Simulation summary

When MnCrP [P4/nmm, no. 129] is calculated with GGA-PBE, the magnetic moment is 0.73 μB per atom.

We ran LDA on CoPt2NiV4 [Pm] (remark: doubtful) and found that its volume is 12.5 Å³ per atom.

We ran GGA-PBE on MoNbN₂ [P3̄m1, no. 164] (+2.4% biaxial strain in (101̄0), no Poisson relaxation) and found that its density of states within about 0.2 eV of the Fermi level is 0.447 states/eV per atom, its mean Fermi velocity is 5.411 10⁵ m/s, its energy relative to the unstrained cell is 29.47 meV/atom and its mean in-plane stress, positive in tension is 17.64 GPa.

When hexagonal Ag₂O (ε_biax = +1.5% in the (0001) plane) is calculated with LAK, the density of states within about 0.2 eV of the Fermi level is 0.569 states/eV per atom, the mean Fermi velocity is 3.228 10⁵ m/s, the energy relative to the unstrained cell is 1.176 meV/atom and the mean in-plane stress, positive in tension is 0.781 GPa.

We ran CHGNet 0.3.0 (machine-learned potential) on La₂SO₆ [C2/c, no. 15] (ε_biax = -0.8% in the (010) plane) and found that its volume is 13.8 Å³ per atom.

We ran optB88-vdW on W₃TaS₇Se [P3m1, no. 156] ([11̄00], [0001] shear strain component = +3%) and found that its density of states within about 0.4 eV of the Fermi level is 0.177 states/eV per atom.

When 4H-RuBaO₃ (ε_biax = +3% in the (0001) plane) is calculated with PET-OMAD-S (machine-learned potential), the energy relative to the unstrained cell is 16.15 meV/atom and the mean in-plane stress, positive in tension is 6.133 GPa.

When RbBe3NiF9 [P-6c2] is calculated with r²SCAN, the largest spin moment on one atom is 1.790 μB.

We ran MACE-MPA-0 (machine-learned potential) on ordered In₀.₅Ga₀.₅Se [I222, no. 23] (uniaxial strain ε = +1% along [010]) and found that its energy relative to the unstrained cell is 0.305 meV/atom and its uniaxial stress, positive in tension is 0.359 GPa.

When Pd₂LaSb₂ [P4/nmm, no. 129] (+1% biaxial strain in (100), no Poisson relaxation) is calculated with optB88-vdW, the density of states within about 0.2 eV of the Fermi level is 0.399 states/eV per atom, the energy relative to the unstrained cell is 2.695 meV/atom and the mean in-plane stress, positive in tension is 1.767 GPa.

We ran GGA-PBEsol on Hf2GeSn [R3m] and found that its formation energy is -0.27 eV per atom.

When NbVSe₄ [P2₁/c, no. 14] is calculated with LDA, the density of states within about 0.4 eV of the Fermi level is 0.693 states/eV per atom, the spin polarisation near the Fermi level is 31.80 % and the largest spin moment on one atom is 1.412 μB.

When Ni₃Pt₂Fe₂ [I4/mmm, no. 139] is calculated with GGA-PBE, the volume is 12.7 Å³ per atom.

We ran GGA-PBEsol on Ru3Ir2Co [P-3m1] (-1.5% uniaxial strain along [0001]) and found that its magnetic moment is 0.19 μB per atom.

When ZrNiCe₂O₆ [Fm3̄m, no. 225] is calculated with GGA-PBE, the density is 6.800 g/cm³ and the lattice constant a is 8.010 Å.

We ran GGA-PBEsol on Na3Cl2Br [I4/mmm] (+3% biaxial strain in the (110) plane) (remark: without LO-TO splitting) and found that its highest zone-center phonon is 206 cm⁻¹.

When SnCdGe₂O₇ [C2, no. 5] (-2.4% biaxial strain in (001), no Poisson relaxation) is calculated with GGA-PBEsol, the electron effective mass is 0.26 electron masses.

We ran GGA-PBE on anti-Ruddlesden-Popper Sr₄Sb₂O and found that its lattice constant a is 5.006 Å, its lattice constant c is 17.40 Å, its density is 4.647 g/cm³ and its mean distance to the nearest neighbour is 2.872 Å.

When Fe5Co4Pd [P4/mmm] (+2% biaxial strain in the (001) plane) is calculated with vdW-DF-C09 (remark: doubtful: the k-mesh, or the interpolation on it, may be too coarse), the density of states within about 0.2 eV of the Fermi level is 0.789 states/eV per atom and the spin polarisation near the Fermi level is -61.23 %.

We ran MACE-MPA-0 (machine-learned potential) on BiSbAs₂O₁₀ [P1̄, no. 2] (ε_biax = +1% in the (100) plane) and found that its volume is 14.9 Å³ per atom.

When ordered Ba₀.₅Sr₀.₅TiO₃ [Pmm2, no. 25] (at a pressure of 3 GPa) is calculated with GGA-PBEsol, the volume is 12.0 Å³ per atom.

We ran PBE+U on Zn₂FeCs₃F₉ [P6₃/mmc, no. 194] and found that its volume is 16.7 Å³ per atom.

When ZrSiO4 [I41/amd] (-4.5% uniaxial strain along [110]) is calculated with r²SCAN, the volume is 10.8 Å³ per atom. Measurements on unstrained ZrSiO4 (I41/amd) find a volume of 10.86 Å³/atom (diffraction).

We ran GGA-PBE on α-quartz GeO₂ and found that its volume is 14.0 Å³ per atom. In the lab, it shows a volume of 13.54 Å³/atom (298 K, diffraction).

We ran r²SCAN on In2Ga2P3Sb [Amm2] (-1.6% uniaxial strain along [100]) (remark: doubtful: so small a gap may close between the k-points) and found that its computed band gap is 0.09 eV.

When LuLa₃O₆ [P3m1, no. 156] is calculated with SevenNet-0 (machine-learned potential), the volume is 15.6 Å³ per atom.

When MgBe₃O₄ [Amm2, no. 38] is calculated with HSEsol, the computed band gap is 6.83 eV.

We ran r²SCAN on Si7C [P-43m] and found that its lattice constant a is 5.169 Å, its density is 2.508 g/cm³, its mean distance to the nearest neighbour is 2.130 Å, its shortest distance from C to its first shell of neighbours is 2.015 Å and its longest distance from C to its first shell of neighbours is 2.015 Å.

When LaGe₂ [P6/mmm, no. 191] is calculated with PET-OMat-S (machine-learned potential), the lowest optical phonon at the zone centre (negative if imaginary) is 39.41 cm⁻¹.

We ran GGA-PBEsol on IrLiCs₂C₆N₆ [Fm3̄m, no. 225] (ε_biax = +1.2% in the (001) plane) and found that its lowest optical phonon at the zone centre (negative if imaginary) is -50.25 cm⁻¹, its mean electronic relative permittivity is 2.700, its long-wavelength refractive index (mean over directions) is 1.643 and its birefringence (extraordinary less ordinary index) is -0.001.

When Cu₃MnNi₄ [I4/mmm, no. 139] (ε_biax = +0.5% in the (001) plane) is calculated with MACE-MPA-0 (machine-learned potential), the energy relative to the unstrained cell is 0.303 meV/atom and the mean in-plane stress, positive in tension is 0.818 GPa.

We ran GGA-PBE on Hf₃P₂Se₂S [Amm2, no. 38] (at a pressure of 6 GPa) and found that its density of states within about 0.2 eV of the Fermi level is 0.177 states/eV per atom.